We ran r2SCAN+D4 on niobium dioxyfluoride (NbO₂F) (space group No. 28) and found that its cell volume per atom is 15.0 Å^3/atom.
In the lab, Ba2DyBiO6 (Fm-3m) shows a volume of 15.81 Å³/atom (diffraction). When Ba₂DyBiO₆ (barium dysprosium bismuth oxide) (space group No. 225) is calculated with r²SCAN, the cell volume per atom is 15.9 Å^3/atom.
When Ni₄Th₅B₅C₅ (space group No. 85) (spin polarisation off) is calculated with r²SCAN, the cell volume per atom is 13.8 Å^3/atom.
When Ti₃OsGa₅H (titanium osmium gallium hydride) (space group No. 174) (spin polarisation off) is calculated with r²SCAN, the cell volume per atom is 14.4 Å^3/atom.